DFT results

crystal	space group	case	measured	theory	remark	result
As2SSc3	P-3m1	+3.6% (0001) biaxial strain	-	LDA	-	density of states within about 0.2 eV of the Fermi level 0.351 states/eV per atom; energy relative to the unstrained cell 25.41 meV/atom; mean in-plane stress, positive in tension 5.896 GPa
alpha-bismuth telluride	-	+3% strain applied along the [11-20] axis	unstrained Bi2Te3 (rhombohedral, R-3m): highest zone-centre phonon = 133 cm⁻¹ (300 K, Raman)	LDA	without LO-TO splitting	highest zone-center phonon 138 cm⁻¹
PbSiP2	I-42d	-	-	PET-OMAD-S (machine-learned potential)	without LO-TO splitting	highest zone-center phonon 486 cm⁻¹
CuSc3Si2Y3	P-62m	-	-	HSE06	-	density of states within about 0.2 eV of the Fermi level 1.083 states/eV per atom
Cd3SSeTe	Cm	-	-	PET-MAD-S 1.6 (machine-learned potential)	-	transverse speed of sound in a polycrystal 1.659 km/s; elastic Debye temperature 179.6 K
CaCu2P4	I4/mmm	-	-	vdW-DF3-opt1	-	calculated band gap 0.00 eV
CrB-type scandium monosilicide	-	-	-	r2SCAN	-	density of states within about 0.2 eV of the Fermi level 0.485 states/eV per atom; mean Fermi velocity 4.607 10⁵ m/s
Ag2BeO4Pb	I-4	-	-	v2-sregTM	-	density of states within about 0.2 eV of the Fermi level 0.432 states/eV per atom
Sc2In2S	R-3m	-1% uniaxial strain along [11-20]	-	PET-MAD-S 1.6 (machine-learned potential)	-	volume 22.2 Å³ per atom
NiV4	C2/m	-1.5% (001) biaxial strain	-	r2SCAN	-	longest distance from Ni to its first shell of neighbours 2.962 Å; strain normal to the (001) plane 1.836 %
Cd4S2SeTe	I-42m	-	-	M06-SX	-	calculated smallest direct gap 1.586 eV; hole mass (harmonic mean over directions) 0.287 m_e
WSi3C4	Amm2	-1.5% biaxial strain in the (001) plane	-	PBEsol	-	lowest optical phonon at the zone centre (negative if imaginary) 120.3 cm⁻¹